Calculated properties

trigonal Li1 Sb1 Te2 (P-3m1, trigonal), -3% uniaxial strain parallel to [0001] by MACE-MPA-0 (machine-learned potential) -> ΔE vs. the undeformed cell 2.610 meV/atom, axial stress under uniaxial loading (tensile positive) -1.012 GPa
trigonal Al3 In3 N5 P1 (P3m1, trigonal), using the Ga3Al3N5P cell parameters by GGA-PBE -> D(E) averaged from about 0.4 eV below to about 0.4 eV above E_F 0.092 states/eV per atom
hexagonal Ba1 S1 (P63/mmc, hexagonal), +0.8% uniaxial strain parallel to [1-100] by PBE+D3 (remark: without LO-TO splitting) -> highest optical phonon frequency at Γ 231 1/cm [experiment: unstrained Ba1 S1 (Fm-3m): highest zone-centre phonon = 150 cm⁻¹ (infrared reflection TO mode)]
tetragonal Nb1 O2 (I41/a, tetragonal) by GGA-PBEsol -> atomic volume 11.5 A^3/atom
rhombohedral N8 Sn3 Zr3 (R3, rhombohedral) by PET-OMat-S (machine-learned potential) -> frequency of the lowest Γ-point optical mode (negative values denote imaginary frequencies) 78.85 1/cm
cubic NbN by GGA-PBE -> average electron speed at the Fermi level 8.937 10⁵ m/s
orthorhombic C2 Ge1 Si3 (Cmc21, orthorhombic) by GGA-PBE -> atomic volume 13.4 A^3/atom
rhombohedral Bi1 Fe4 Na1 O8 (R3m, rhombohedral) by SevenNet-0 (machine-learned potential) (remark: not the ground state) -> atomic volume 12.5 A^3/atom